C12H12N2O16Yb2 (P-1): calculated and measured properties

### Volume
| source | value | notes |
|---|---|---|
| r2SCAN+rVV10 | 9.57 Å³/atom | calculated |
| expt. | 9.95 Å³/atom | 298 K, diffraction |